Computed values

vdW-DF-cx gives SrNi2Si2N (I4/mmm) (remark: doubtful: it includes the strain energy of another functional's geometry) a formation energy of -0.84 eV/atom.

HSE06 gives Cd4Hg3Te7 (C2) a calculated widest gap near the Fermi level of 0.735 eV and a calculated gap between filled and empty levels of 0.735 eV.

PBEsol predicts that the (0001) surface of V3N2 (R-3c) (4.7 Å film) has a surface energy of 3.01 J/m2.

evGW@r²SCAN gives a neutral S vacancy (site 3 of 7) in MgZn7S7Te (P1) (32-atom cell) a calculated widest gap near the Fermi level of 2.373 eV and a calculated gap between filled and empty levels of 2.373 eV.

HSE06 predicts that a neutral Ni vacancy in Pd4NiAlP (P4/mmm) (28-atom cell, from the pure elements) (remark: doubtful: it includes the strain energy of another functional's geometry) has a formation energy of 0.93 eV.

r²SCAN+SOC gives Si7C5Ge2 (Imm2) a density of states within about 0.4 eV of the Fermi level of 0.104 states/eV per atom.

DSH predicts that a neutral Ga vacancy (site 3 of 3) in Ga4N3P (Pmn2_1) (32-atom cell) (remark: doubtful) has a calculated widest gap near the Fermi level of 1.470 eV.

PBEsol gives cotunnite HfO2 (Pnma) a formation energy of -3.48 eV/atom. In the lab, HfO2 (monoclinic, P21/c) shows a formation enthalpy of -1144.7 kJ/mol, or -3.9547 eV/atom (298 K).

BEEF-vdW predicts that the (100) surface of LaCo2Ga5 (Immm) (4.0 Å film) has a calculated band gap of 0.00 eV.

HSE06 gives a Pt substitutional on Ge (6-fold site) in Ge3N4 (I4_1/amd) (1 in 12) a calculated widest gap near the Fermi level of 3.164 eV and a calculated gap between filled and empty levels of 3.164 eV.

optB88-vdW gives the (110) surface of CaYPt2 (Fm-3m) (4.9 Å film) (remark: doubtful) a density of states within about 0.2 eV of the Fermi level of 0.624 states/eV per atom.

r2SCAN gives a Ga substitutional on Fe in Cs4FeO3 (P-1) (1 in 4) a substitution energy of -0.08 eV.

r²SCAN+D3(BJ) predicts that a sheet of CuBiSeTe (R-3m) (2 layers) has a calculated smallest direct gap of 0.621 eV.

vdW-DF-C09 gives H substituting for O (site 3 of 3) in Ta2Cr2O11 (R-3m) (1 in 22) a net spin moment of the cell of 0.969 μB.

HSE03 gives a Ta substitutional on Nb in NbMo5 (C2/m) (1 in 6) a density of states within about 0.4 eV of the Fermi level of 0.471 states/eV per atom.

r2SCAN gives a neutral Ge-on-Ir antisite (4-fold site) in Y4Ir7Ge6 (Im-3m) (34-atom cell) a density of states within about 0.4 eV of the Fermi level of 0.252 states/eV per atom.

r2SCAN predicts that FePtAu4 (C2/m) has a density of states within about 0.4 eV of the Fermi level of 0.523 states/eV per atom, a spin polarisation near the Fermi level of -41.75 % and a largest spin moment on one atom of 3.324 μB.

PET-MAD-S 1.6 (machine-learned potential) predicts that a neutral C vacancy (next to 2 Si and 2 Ta) in TaSiC2 (P-4m2) (32-atom cell, from the pure elements) has a formation energy of 2.06 eV.

optB88-vdW predicts that Y substituting for Zr in Be17Zr2 (R-3m) (1 in 4) (remark: doubtful: it includes the strain energy of another functional's geometry) has a substitution energy of 0.84 eV.

rev-vdW-DF2 predicts that an As substitutional on P in FePdP (P4/nmm) (1 in 8) has a density of states within about 0.4 eV of the Fermi level of 0.930 states/eV per atom, a spin polarisation near the Fermi level of -34.55 %, a net spin moment of the cell of 4.565 μB and a largest spin moment on one atom of 0.559 μB.

HSEsol predicts that Ta2WAl (P4/mmm) has an elastic constant C33 of 370.7 GPa, an elastic constant C44 of 123.8 GPa, a Poisson's ratio (Hill average) of 0.296, a longitudinal speed of sound in a polycrystal of 4.985 km/s, a transverse speed of sound in a polycrystal of 2.685 km/s and an elastic Debye temperature of 350.8 K.

r²SCAN+D3(BJ)-ATM predicts that the (010) surface of Ag2Cu7Al3 (Imm2) (11.1 Å film) has a work function of 4.51 eV.

HSE06+D3(BJ) gives Sb2STe2 (Cm) a calculated gap between filled and empty levels of 0.130 eV.

PBEsol predicts that the (0001) surface of MgMn2F6 (R-3) (5.1 Å film) has an ionization potential of 5.78 eV.

PBEsol gives the (110) surface of Mg2YAg (F-43m) (7.4 Å film) a work function of 3.62 eV.

HSE06 predicts that neutral antisite Ga on the Sc sublattice in ScTi2Ga4 (I4/mmm) (28-atom cell) has a density of states within about 0.4 eV of the Fermi level of 0.521 states/eV per atom.

HSEsol+SOC gives tetradymite (Bi2Te2S) a calculated widest gap near the Fermi level of 0.247 eV and a calculated gap between filled and empty levels of 0.247 eV. In experiments on it, the band gap is 0.22 eV (polycrystal, from the Seebeck coefficient against temperature).

r2SCAN gives the (10-10) surface of Ca3PdIn3Ge2 (P-62m) (18.9 Å film) a mean distance to the nearest neighbour of 2.882 Å, a distance between the film's outermost nuclei of 17.91 Å and a shortest distance between two atoms of 2.742 Å.

HSE06 gives Pb7S2Se3Te2 (P-1) a calculated widest gap near the Fermi level of 0.912 eV and a calculated gap between filled and empty levels of 0.912 eV.

WC gives the (001) surface of MoRu6 (C2/m) (11.9 Å film) (remark: doubtful: it includes the strain energy of another functional's geometry) a surface energy of 3.30 J/m2.

LDA gives a Sb substitutional on S (site 2 of 4) in TaNbW2S8 (P-6m2) (1 in 24) a density of states within about 0.4 eV of the Fermi level of 0.512 states/eV per atom.

TM predicts that Ti2Ge (P4/nmm) has a density of states within about 0.2 eV of the Fermi level of 0.894 states/eV per atom.